According to GFN1-xTB (tight binding), AlTi₄N₃ MAX phase (-1.2% (0001) biaxial strain) has a strain energy Es of 3.425 meV per atom and a mean biaxial stress (tension positive) of -4.661 GPa.

At the PET-OMAD-S (machine-learned potential) level, Mg4AlSe5 in I4/mmm shows a formation enthalpy of -1.10 eV atom⁻¹.

According to r2SCAN+rVV10, C24H28N2O4 in C2/c (at 1 GPa) has a calculated band gap Eg of 1.71 eV.

According to r²SCAN, MgC₂ in P4₂/mnm (+1.5% (100) biaxial strain) has an average volume per atom of 12.8 Å³/atom.

According to HISS, Os2Au5Si in Pbam has a calculated band gap Eg of 0.00 eV.

According to PBEsol, Pt₅Re₃ in Cmmm has a transverse sound velocity vt of the polycrystalline aggregate of 2.615 km s⁻¹ and an elastic-constant Debye temperature TD of 354.9 K.

At the mBEEF level, Fe4As5O13 in P-1 (remark: not the ground state; doubtful: it includes the strain energy of another functional's geometry) shows a formation enthalpy of -1.49 eV atom⁻¹.

At the r²SCAN level, AlGa₂As₃ in Cmc2₁ (44% unlike-species pairs, Cmc21 ordering) shows a calculated lowest direct bandgap of 1.358 eV.

According to SCAN, HgPb₂O₂Cl₂ in C2/m (+2.4% (010) biaxial strain) has a calculated lowest direct bandgap of 2.974 eV.

At the r²SCAN level, PtPd₂Yb in P4/mmm (+1.6% equibiaxial strain in (001), other strain components zero) shows a calculated band gap Eg of 0.00 eV.

According to PBEsol, GaNiPt₄ in Cmmm (ferromagnetic (010) sheets with alternating magnetization) has a DOS within ~0.4 eV of EF of 0.847 states/eV per atom, a largest single-site spin moment (m_max) of 0.349 μ_B and a ΔE relative to the ferromagnetic (FM) start of -7.88 meV per Ni atom.

According to HSE06, WBi₂O₆ in Aea2 (-4.5% (001) biaxial strain) has a calculated lowest direct bandgap of 3.246 eV, a strain energy Es of 35.59 meV per atom and a mean biaxial stress (tension positive) of -9.620 GPa.

At the SCAN+rVV10 level, MgTiSi2O7 in C2 shows a median of the optical transition energies of 9.532 eV.

According to SOGGA, CoCuAl in F-43m has a calculated band gap Eg of 0.00 eV.

According to LDA, MoCdF₆ in R3̄ has a net magnetization of 0.25 Bohr magnetons per atom.

According to LDA, WHfSe₂Te₂ in P3m1 (external pressure of 1.5 GPa) has a DOS within ~0.2 eV of EF of 0.309 states/eV per atom.

At the CHGNet 0.3.0+D3(BJ) (machine-learned potential) level, CH7F5N6O2S in P-1 (at 1 GPa) (remark: doubtful: it relaxed to a cell whose proportions differ from the given one's by over 8%) shows an average volume per atom of 9.0 Å³/atom. Experimentally, CH7F5N6O2S (P-1) at ambient pressure has a volume of 10.11 Å³/atom (293 K, diffraction).

According to PBEsol, AlCuNi₂ in P4/mmm has an elastic-constant Debye temperature TD of 511.2 K.

According to HISS, Zn₃IrTa₄ in Pmmm has a DOS within ~0.2 eV of EF of 0.326 states/eV per atom, a GH of 86.14 GPa, a polycrystalline Young's modulus (Hill) of 226.0 GPa, a ν_VRH of 0.312, an aggregate compressional wave velocity VP of 4.636 km s⁻¹ and a transverse sound velocity vt of the polycrystalline aggregate of 2.425 km s⁻¹.

At the PBEsol level, CoAgSn6 in R-3 shows an average volume per atom of 23.6 Å³/atom.

According to LDA, AsO2 in I41/amd has an average volume per atom of 12.1 Å³/atom. In experiments on AsO2 (Pnma), the volume is 13.63 Å³/atom (diffraction).

At the PBEsol level, LiBi2NbO6 in R3 shows a GH of 30.16 GPa, a polycrystalline Young's modulus (Hill) of 78.55 GPa, an elastic constant C11 of 149.0 GPa, an elastic constant C12 of 85.85 GPa and an elastic constant C13 of 24.38 GPa.

According to HSE06+D3, Bi₆Se₄S₂Te₃ in C2/m has a volumetric mass density of 7.338 g cm⁻³, an average nearest-neighbor distance ⟨dNN⟩ of 2.859 Å, a lattice parameter along the a axis of 7.262 Å, a cell parameter along the b axis of 12.58 Å, a cell parameter along the c axis of 10.28 Å and a lattice parameter β (conventional cell) of 103.5 degrees.

According to r²SCAN, CuCoIrW in F4̄3m (external pressure of 4 GPa) has an average volume per atom of 13.1 Å³/atom.